DFT results

formula  space group  system  method  remark  result  expt.
tetragonal HfZrAg  I4mm  (110) surface, slab thickness = 6.8 Å  r²SCAN+SOC  doubtful: it includes the strain energy of another functional's geometry  surface energy 1.96 J/m²  -
Nb2CoAl3  -  (10-10) film, about 13 Å thick (on the ordered crystal's own axes), with Ru for the outermost Al  r2SCAN  -  work function 4.31 eV  -
rhombohedral CdHg₃Te₄  R3m  -  r2SCAN  -  lattice constant a 4.649 Å; lattice constant c 45.47 Å  -
alpha-BeBr₂  -  Se substituting for Br, 25% Se doping  LDA  -  net spin moment of the cell 1 μB; largest spin moment on one atom 0.448 μB  -
tetragonal MgTaRh₂  P4/mmm  Hf substituting for Ta, substituted fraction x = 1/8  HSE06  -  density of states within about 0.4 eV of the Fermi level 0.470 states/eV per atom  -
Y2CuAs2  P63/mmc  -  PBEsol  -  shear modulus (Hill average) 60.15 GPa; Young's modulus (Hill average) 149.5 GPa; elastic constant C11 186.4 GPa; elastic constant C12 67.83 GPa; elastic constant C13 62.41 GPa; elastic constant C33 128.3 GPa  -
orthorhombic Hf₂B₃  Cmcm  (100) surface, slab thickness = 3.4 Å  r2SCAN  -  work function 4.16 eV  -
ScPt2Zn  P63/mmc  (10-10) surface, 11.1 Å film  r2SCAN  -  density of states within about 0.2 eV of the Fermi level 0.453 states/eV per atom  -
LaTaN2O  P21/m  (010) surface, 5.8 Å film  HSE06  -  mean distance to the nearest neighbour 1.990 Å; distance between the film's outermost nuclei 4.185 Å; shortest distance between two atoms 1.816 Å  -
trigonal CoAuAgSn₂  P3m1  (112̄0) surface, slab thickness = 4.3 Å  HSE06  -  calculated band gap 0.00 eV  -
tetragonal Ir₄CuAl₅  P4/mmm  (110) surface, slab thickness = 4.2 Å  SOGGA  -  density of states within about 0.2 eV of the Fermi level 0.580 states/eV per atom  -
monoclinic Ga₄TeSe₂S  P2/m  -  r²SCANh  -  calculated band gap 1.86 eV  -
V4W3Cr  P4/mmm  -  PBEsol  -  density of states within about 0.2 eV of the Fermi level 0.848 states/eV per atom  -
NiAg8  I4/mmm  neutral O interstitial, 27-atom cell  PBEsol  -  density of states within about 0.4 eV of the Fermi level 0.419 states/eV per atom; spin polarisation near the Fermi level -1.47 %; net spin moment of the cell 0.181 μB; largest spin moment on one atom 0.127 μB  -
fluorite-type PtSn2  Fm-3m  V substituting for Pt, 1 in 8  PBEsol  -  density of states within about 0.4 eV of the Fermi level 0.392 states/eV per atom; spin polarisation near the Fermi level 9.43 %; net spin moment of the cell 2.16 μB; largest spin moment on one atom 1.644 μB  -
tetragonal U₂Ni₂In  P4/mbm  Mg substituting for In, substituted fraction x = 1/6  BEEF-vdW  -  density of states within about 0.4 eV of the Fermi level 2.203 states/eV per atom; net spin moment of the cell 19.12 μB; largest spin moment on one atom 1.724 μB  -
PtRh2S4  I41/amd  neutral Xe interstitial, 28-atom cell  SCAN  -  density of states within about 0.4 eV of the Fermi level 0.359 states/eV per atom  -
Sr2OTe  P4/nmm  Bi substituting for Te, 1 in 8  r²SCAN+rVV10  -  net spin moment of the cell 1 μB  -
orthorhombic TiTa₆W₅  Immm  -  PBEsol  -  energy of formation -0.08 eV per atom  -
tetragonal Mg₂Sn₅  P4/mbm  (101) surface, slab thickness = 7.7 Å  EV93  -  density of states within about 0.2 eV of the Fermi level 0.456 states/eV per atom  -
cubic CaAg₂In  Fm3̄m  (110) surface, slab thickness = 4.9 Å  PBEsol  -  surface energy 0.70 J/m²  -
tetragonal CuInCl₄  I4̄  -  PBEsol  doubtful: two programs disagree under PBEsol  Poisson's ratio (Hill average) 0.202  -
triclinic ZnCd₄SeS₄  P1  -  r2SCAN  -  calculated band gap 1.55 eV  -
wolframite-type MgMoO4  P2/c  Pb substituting for Mo, 1 in 4  DD-r²SCANH  doubtful  calculated widest gap near the Fermi level 3.207 eV  undoped MgMoO4 (C2/m): band gap = 4.97 eV (single crystal, optical absorption edge)
AlB2-type MoB₂  -  Zn substituting for Mo, substituted fraction x = 1/8  LDA  -  density of states within about 0.4 eV of the Fermi level 0.434 states/eV per atom  -
orthorhombic Mo₂Si₃C₅  Imm2  (010) surface, slab thickness = 15.3 Å  r²SCAN+SOC  -  density of states within about 0.2 eV of the Fermi level 0.482 states/eV per atom  -
hexagonal La₆RhTe₂  P6̄2m  -  HSE06  -  density of states within about 0.4 eV of the Fermi level 0.755 states/eV per atom  -
trigonal MgCdZnSe₃  P3m1  -  HISS  -  calculated widest gap near the Fermi level 2.447 eV; calculated gap between filled and empty levels 2.447 eV  -
rhombohedral Li₅Tl₂  R3̄m  neutral Li vacancy defect (site 1 of 3), 28-atom host supercell  r2SCAN  -  density of states within about 0.4 eV of the Fermi level 0.337 states/eV per atom  -
trigonal Ra₂SrPo₃  P3̄m1  (101̄0) surface, slab thickness = 17.4 Å  PBEsol  -  electron affinity 3.51 eV  -
tetragonal Sc₈GeAs₅  I4̄  neutral Sc vacancy defect (site 2 of 2), relative to the pure elements, supercell of 28 atoms  PBEsol  -  defect formation energy 1.82 eV  -
orthorhombic MgSi₂O₅  Cmcm  (001) surface, slab thickness = 9.6 Å  r²SCAN+D3(BJ)-ATM  -  electron affinity 3.46 eV  -